compound; symmetry; system; method; remark; result; lab value
monoclinic Al₂Ga₂SiO₈; No. 12; -; MACE-MPA-0 (machine-learned potential); -; bulk modulus 173 GPa; -
hexagonal RbAgS; No. 194; -; MN15; -; theoretical smallest direct gap 2.739 eV; -
trigonal TaNb₂S₂Se₄; No. 156; -; rVV10; -; volume 21.8 Å³ per atom; -
monoclinic Si₂C₃; No. 12; -; HSE06; -; mean distance from Si to its 2 nearest neighbours 1.868 Å; -
BN; F-43m; +0.5% biaxial strain in the (111) plane; HSE06+BSE; -; refractive index at 589 nm with excitons 2.253; unstrained BN (zincblende, F-43m): refractive index 2.117 (visible range)
cubic ordered Hf₀.₂₅Zr₀.₇₅C; No. 221; -; PBEsol; -; theoretical band gap 0.00 eV; -
AtCl3; Cmc21; -; rVV10; -; "lattice constant a 6.519 Å; lattice constant b 9.489 Å; lattice constant c 7.964 Å; density 4.265 g/cm³; mean distance to the nearest neighbour 2.587 Å"; -
K2HfCl2I4; C2/m; +2.4% uniaxial strain along [001]; HSE06; -; theoretical band gap 3.05 eV; -
tetragonal Y₃Au₂Ga; No. 123; -; HSE06; -; lowest optical phonon at the zone centre (negative if imaginary) 48.04 cm⁻¹; -
cubic TiV₂Ru; No. 216; pressurized to 9 GPa; HISS; -; volume 13.0 Å³ per atom; -
tetragonal calcium chromate (CaCrO₄); No. 141; -; PBEsol; -; bulk modulus 78 GPa; bulk modulus 103.7 GPa (powder, energy-dispersive X-ray diffraction in a diamond anvil cell)
trigonal ordered Rb₀.₅K₂.₅P; No. 156; biaxial ε_∥ = -1.5%, (0001) plane; LDA; -; "energy relative to the unstrained cell 2.272 meV/atom; mean in-plane stress, positive in tension -0.731 GPa"; -
monoclinic NbZr₂S₃Te₃; No. 8; -; rVV10; without LO-TO splitting; top optical phonon 307 cm⁻¹; -
tetragonal BaRu₂C₂; No. 139; -; MS1; -; volume 16.4 Å³ per atom; -
Na2HgSnSe4; I-4; -; SevenNet-0 (machine-learned potential); -; volume 32.0 Å³ per atom; -
trigonal CaTlO₆Cl; No. 149; -; r²SCAN; -; "lowest optical phonon at the zone centre (negative if imaginary) -50.93 cm⁻¹; mean electronic relative permittivity 4.038; long-wavelength refractive index (mean over directions) 2.010"; -
Ba2AuSi; R3m; -; LDA; -; "density of states within about 0.2 eV of the Fermi level 0.811 states/eV per atom; mean Fermi velocity 2.684 10⁵ m/s"; -
tetragonal ZnGa₂GeN₄; No. 121; -; PBEsol; -; energy of formation -0.44 eV per atom; -
rhombohedral VGaO₃; No. 148; -; PBEsol; -; energy of formation -2.07 eV per atom; -
SrCa4CdTe6; C2/m; -; HSE06; without LO-TO splitting; top optical phonon 204 cm⁻¹; -
Zn2MgAl2; I4/mmm; -; HISS; -; volume 17.9 Å³ per atom; -
hexagonal BaAuSn; No. 194; -; PBEsol; -; "resistivity times mean free path, ρλ (in the basal plane) 11.63 10⁻¹⁶ Ω m²; resistivity times mean free path, ρλ (along c) 41.20 10⁻¹⁶ Ω m²; Poisson's ratio (Hill average) 0.343; longitudinal speed of sound in a polycrystal 2.922 km/s; transverse speed of sound in a polycrystal 1.429 km/s; elastic Debye temperature 152.4 K"; -
Cd3HgSb4As4; R3m; -; HSE06; -; energy of formation 0.11 eV per atom; -
trigonal Al₆NP₂As₃; No. 156; -; PET-OMat-S (machine-learned potential); -; volume 20.3 Å³ per atom; -